We ran LDA on Ga4P3 [R-3m, rhombohedral] and found that its formation energy is -0.10 eV/atom.
We ran PBE+U on Ta3SbO10 [P4mm] and found that its conduction-band effective mass is 0.88 m0.
We ran PET-OMAD-S (machine-learned potential) on HfCu [Cm] (remark: without LO-TO splitting) and found that its maximum zone-center phonon frequency (no LO-TO splitting) is 224 cm^-1.
We ran PET-OMat-S+D3(BJ) (machine-learned potential) on ordered Ta0.5Nb0.5Bi [C2, monoclinic] and found that its volume is 22.5 Å³/atom.
We ran r²SCAN on CHfNTi [R3m, rhombohedral] and found that its D(E) averaged from about 0.2 eV below to about 0.2 eV above EF is 0.291 states/eV per atom and its mean carrier speed at the Fermi energy is 6.757 10⁵ m/s.
We ran optB86b-vdW on TiSn2S3Se3 [P3m1] (+1.6% biaxial strain in the (0001) plane) and found that its calculated lowest direct bandgap is 0.362 eV.
As measured, Cs (Im-3m) has a volume of 111.66 Å³/atom (78 K, diffraction). When Cs [Im-3m, cubic] is calculated with PW91, the volume is 115.4 Å³/atom.
We ran rev-vdW-DF2 on PdPtSSe3 [P2_1, monoclinic] (under uniaxial strain of -1.5% in the [010] direction) and found that its maximum distance from Pd to its first-shell neighbors is 2.454 Å and its mean transverse normal strain is 0.724 %.
As measured, CSi (phase not stated) has a Poisson's ratio of 0.14 (ceramic grade CSi-3), a Vickers hardness of 2600 kgf/mm², a longitudinal speed of sound of 11.94 km/s (typical polycrystalline ceramic, density 3.16 g/cm3) and a transverse speed of sound of 7.8 km/s (ceramic, armour-grade tile, density 3.154 g/cm3, ultrasonic). We ran GGA-PBEsol on 8H-CSi (P63mc starting geometry) and found that its elastic stiffness c33 is 546.5 GPa, its elastic stiffness c44 is 160.9 GPa, its Poisson's ratio (Hill) is 0.171, its Vickers hardness predicted by an empirical model is 28.19 GPa, its isotropic aggregate VP is 12.10 km s⁻¹ and its transverse acoustic velocity vT in polycrystalline form is 7.619 km s⁻¹.
When NiRhZnSi [F-43m] (at 6 GPa) is calculated with GGA-PBE (remark: without LO-TO splitting), the maximum zone-center phonon frequency (no LO-TO splitting) is 281 cm^-1.
In the lab, AlO3Y (P63/mmc) shows a volume of 12.34 Å³/atom (diffraction). When AlO3Y [I4/mcm, tetragonal] is calculated with MACE-MPA-0 (machine-learned potential), the volume is 10.3 Å³/atom.
When Ce3HfO8 [C2/m, monoclinic] is calculated with GGA-PBEsol, the cell parameter a is 12.41 Å, the b-axis length is 3.769 Å, the unit-cell parameter c is 6.507 Å, the ρ is 8.053 g/cm^3, the nearest-neighbor distance averaged over all atoms is 2.246 Å and the β (conventional cell) is 99.90 degrees.